DFT results

MACE-MPA-0 (machine-learned potential) predicts that BiGaIn6 in P4/mmm, no. 123 (biaxially strained by -1.5% in the (100) plane) has an energy relative to the unstrained cell of 0.110 meV/atom and a mean in-plane stress, positive in tension of -0.061 GPa.
r²SCAN gives CaMgSi7Sr in P-4m2, no. 115 (remark: doubtful) a density of states within about 0.4 eV of the Fermi level of 0.288 states/eV per atom.
DFT-LDA gives CSi in P-4m2, no. 115 (biaxially strained by +0.5% in the (001) plane) a volume of 10.5 Å³/atom. In the lab, unstrained CSi (24-layer polytype, R3m) shows a volume of 10.37 Å³/atom (diffraction).
SevenNet-l3i5 (machine-learned potential) predicts that Mn2IrCo2NiAl2 in Imma has a shear modulus (Hill average) of 72.50 GPa, a Young's modulus (Hill average) of 192.8 GPa, a Poisson's ratio (Hill average) of 0.330, a longitudinal speed of sound in a polycrystal of 5.678 km/s, a transverse speed of sound in a polycrystal of 2.863 km/s and an elastic Debye temperature of 411.8 K.
MACE-MPA-0 (machine-learned potential) predicts that FeSn4 in P4/mcc, no. 124 (remark: without LO-TO splitting) has a highest zone-center phonon of 164 cm-1.
MACE-MPA-0 (machine-learned potential) gives kiddcreekite Cu6S8SnW (remark: without LO-TO splitting) a highest zone-center phonon of 416 cm-1.
r²SCAN gives ordered In0.5Ga0.5P in P3m1, no. 156 ((0001) plane strained biaxially by +3%, remaining dimensions unchanged) a hole mass (harmonic mean over directions) of 0.224 m_e, an energy relative to the unstrained cell of 21.23 meV/atom and a mean in-plane stress, positive in tension of 4.748 GPa.
PET-OMAD-S (machine-learned potential) gives Au2IrSc4Zn in R-3m, no. 166 a formation energy of -0.77 eV/atom.
MACE-MPA-0 (machine-learned potential) predicts that La3Mg3NiPd2 in P-62m, no. 189 has a volume of 24.1 Å³/atom.
PET-OMAD-S (machine-learned potential) predicts that ordered Ta0.5Nb0.5Pt4 in Cmmm, no. 65 has a shear modulus (Hill average) of 81.77 GPa, a Young's modulus (Hill average) of 221.7 GPa, a Poisson's ratio (Hill average) of 0.356, a longitudinal speed of sound in a polycrystal of 4.295 km/s, a transverse speed of sound in a polycrystal of 2.032 km/s and an elastic Debye temperature of 273.7 K.
GGA-PBEsol gives FePd6Cu in P4/mmm a bulk modulus of 197 GPa.
HSE predicts that MoN6W5 in P3m1, no. 156 has a density of states within about 0.4 eV of the Fermi level of 0.544 states/eV per atom.
rMS-RPBEl predicts that Co3Nb2Ru in R-3m, no. 166 has a density of states within about 0.2 eV of the Fermi level of 1.432 states/eV per atom.
RPA@r2SCAN gives F6MoPb in P312, no. 149 a formation energy of -2.42 eV/atom.
r²SCAN predicts that Co3MoSi2 in P4/mmm, no. 123 has a magnetic moment of 0.39 μB/atom.
r²SCAN gives AlPbZnZr in Pmmm, no. 47 a volume of 19.6 Å³/atom.
HSE predicts that Gd2BiO2 in I4/mmm (+1% biaxial strain in the (001) plane) has a computed band gap of 0.00 eV.
SOGGA predicts that As3CuGe2 in Cc, no. 9 has a volume of 21.6 Å³/atom.
Tersoff (force field) predicts that alpha-BeO (uniaxial strain ε = -2.4% along [1-100]) has a volume of 7.3 Å³/atom. As measured, unstrained BeO (P63mc) has a volume of 6.90 Å³/atom (diffraction).
TPSS predicts that C4Hf4Nb in I4/m, no. 87 (biaxially strained by -2% in the (001) plane) has a density of states within about 0.2 eV of the Fermi level of 0.457 states/eV per atom.
PBEsol+DMFT predicts that FeCo2B in Pnma (-0.5% biaxial strain in the (100) plane) has a largest lasting moment of a d shell in the paramagnet of 1.547 μB, a largest instantaneous moment of a d shell of 2.226 μB and a mass enhancement of the quasiparticles of 2.464.
BEEF-vdW gives CaNPPb2 in P4/mmm, no. 123 (at the lattice parameters of Pb2CaNAs) a computed band gap of 0.00 eV.
GGA-PBEsol gives F2Fe2OSe2Sr2 in I4/mmm, no. 139 (ferromagnetically ordered) a magnetic moment of 0.86 μB/atom.
GGA-PBEsol gives AsNa2O4Tl in I-42m, no. 121 (at the lattice parameters of Na2TlPO4) a hole mass (harmonic mean over directions) of 1.351 m_e, an elastic constant C11 of 127.3 GPa, an elastic constant C12 of 59.11 GPa, an elastic constant C13 of 55.52 GPa and an elastic constant C33 of 65.46 GPa.
r²SCAN predicts that Sc4As2PSe in P4/mmm has a volume of 20.0 Å³/atom.
GGA-PBEsol predicts that C4CaO4 in I4_1/amd, no. 141 (uniaxial strain ε = -0.8% along [100]) has a computed band gap of 3.69 eV.
HSE gives AgCu2F8Sc in I-4, no. 82 ((001) plane strained biaxially by +3.6%, remaining dimensions unchanged) a mean distance to the nearest neighbour of 2.000 Å, a shortest distance from Sc to its first shell of neighbours of 2.130 Å and a longest distance from Sc to its first shell of neighbours of 2.286 Å.
HSE gives YAgCuGa in F-43m a density of states within about 0.2 eV of the Fermi level of 0.229 states/eV per atom and a mean Fermi velocity of 9.384 10⁵ m/s.
PET-OMat-S (machine-learned potential) predicts that GeSc2Se4 in P-1, no. 2 has a formation energy of -1.23 eV/atom.
r²SCAN gives Ti2Ru7 in Fmmm a density of 10.18 g/cm³, a mean distance to the nearest neighbour of 2.503 Å, a lattice constant a of 4.650 Å, a lattice constant b of 9.038 Å, a lattice constant c of 12.47 Å and a mean distance from the Ru site to its first shell of neighbours of 2.759 Å.
GAM predicts that As3Ga4In4P5 in Pmm2, no. 25 has a volume of 25.0 Å³/atom.
r²SCAN predicts that As2In2Sr in R-3m, no. 166 (at the lattice parameters of SrAl2As2) has a mean distance to the nearest neighbour of 2.688 Å and a mean distance from the In site to its 4 nearest neighbours of 2.624 Å.